Computed values

According to PET-OMat-S (machine-learned potential), rhombohedral SnSi₆C₇ (space group R3m) has a stiffness matrix element C44 of 122.9 GPa.

According to PBEsol+D3, monoclinic In₈SeS₇ (space group Cm) has a harmonic mean of the directional hole effective masses of 0.264 m_0 and an InS–InSe mixing energy (Pnnm endmembers as reference) of 3.410 meV atom⁻¹.

According to PET-OMat-S (machine-learned potential), a neutral vacant molybdenum site (Va(Mo)) (next to 6 S) in trigonal WMo₂S₄Se₂ (space group P3m1) (36-atom host supercell, chemical potentials taken from the elemental phases) (remark: doubtful: it includes the strain energy of another functional's geometry) has a defect formation energy of 6.25 eV.

According to DFT-PBEsol, the trigonal GaAlP₂ (112̄0) surface (space group P3m1) (7.7 Å thick layer) has a surface energy γ of 0.83 J/m^2.

According to DFT (r2SCAN), monoclinic magnesium metatitanate (space group C2/m) has an a-axis length of 11.17 angstrom, a unit cell dimension b of 2.948 angstrom, a lattice parameter c of 6.553 angstrom, a crystallographic density D_x of 3.824 g/cm³, a mean nearest-neighbor separation of 1.897 angstrom and a β (conventional cell) of 104.7 °. When MgTiO3 (geikielite, R-3) is measured, the density is 3.895 g/cm³ (299 K, X-ray cell volume).

According to DFT-PBEsol, a neutral Al vacancy in GaAlNAs (space group P3m1) (36-atom cell) has an average outward displacement of the defect's nearest neighbors of 0.507 angstrom and a maximum host-atom displacement of 0.510 angstrom.

According to MACE-MPA-0 (machine-learned potential), rhombohedral RuCu₄Al₁₀ (space group R3̄m) has an enthalpy of formation of -0.22 eV/atom.

At the DFT-PBE level, monoclinic ScYAlN₃ (space group Cc) shows a V/N of 13.9 Å³/atom.

At the rVV10 level, 3R-MoTe2 (space group R3m) shows a V/N of 26.7 Å³/atom. In experiments on MoTe2 (P63/mmc), the volume is 24.96 Å³/atom (diffraction).

According to DFT (LDA), monoclinic YSc₃AlN₅ (space group Cm) has a V/N of 11.1 Å³/atom.

According to hybrid DFT (HSE06), a chlorine dopant on a selenium site (Cl(Se)) (next to 1 Pt and 2 Zr) in a sheet of ZrPtS₂Se₂ (dopant: Cl, 8.33%) (remark: doubtful) has a total magnetic moment per cell of 1 μ_B.

According to DFT-PBE, bcc barium metal has a Voigt-Reuss-Hill Poisson ratio ν_VRH of 0.237. As measured, it has a Poisson's ratio of 0.28 (A2, 298 K).

At the PET-OMat-S (machine-learned potential) level, a zinc dopant on a copper site (Zn(Cu)) (site 1 of 2) in monoclinic Cu₄InGa₃O₈ (space group P2/m) (1/8 substitution) shows an energy of substitution of -0.03 eV.

At the DFT (LDA) level, tetragonal CdAlGaSe₄ (space group I4̄) shows a V/N of 24.5 Å³/atom.

According to PW91, the orthorhombic W₂MoSi₆ (001) surface (space group C222) (13.2 Å thick layer) (remark: doubtful: it includes the strain energy of another functional's geometry) has a surface energy γ of 1.92 J/m^2.

At the PBE+D3 level, Sb substituting for Hg (site 1 of 2) in CdHg2S3 (space group P3m1) (1 in 8) shows a calculated largest energy gap near the Fermi level of 0.312 eV and a calculated occupied-unoccupied gap of 0.000 eV.

According to DFT-PBE, a two-dimensional crystal of Bi₆TeS₅Se₃ has an enthalpy of formation of -0.36 eV/atom.

At the DFT (r2SCAN) level, the rhombohedral GaAl₄As₃Sb₂ (112̄0) surface (space group R3m) (4.2 Å thick layer) shows a CBM depth below vacuum of 3.64 eV.

At the DFT (r2SCAN) level, InSc3O6 (space group R3) shows an enthalpy of formation of -3.32 eV/atom.

According to DFT-PBEsol, a neutral titanium-on-copper antisite defect (Ti(Cu)) in tetragonal Ti₂AlCu (space group P4/mmm) (32-atom supercell) has an average outward displacement of the defect's nearest neighbors of 0.044 angstrom and a maximum host-atom displacement of 0.071 angstrom.

At the AM05 level, the orthorhombic ZrPtSi (010) surface (space group Pnma) (5.9 Å thick layer) shows a WF of 4.12 eV.

At the DFT-PBEsol level, orthorhombic NbWO₄ (space group Cmmm) shows an enthalpy of formation of -2.26 eV/atom.

According to r2SCAN+rVV10, a neutral vacant germanium site (Va(Ge)) (site 2 of 2) in monoclinic SiGe₂N₄ (space group P2₁/m) (28-atom host supercell, chemical potentials taken from the elemental phases) (remark: doubtful: it includes the strain energy of another functional's geometry) has a defect formation energy of 9.65 eV.

According to revPBE, the hexagonal CaFCl (112̄0) surface (space group P6₃/mmc) (3.9 Å thick layer) (remark: doubtful: it includes the strain energy of another functional's geometry) has a surface energy γ of 0.16 J/m^2.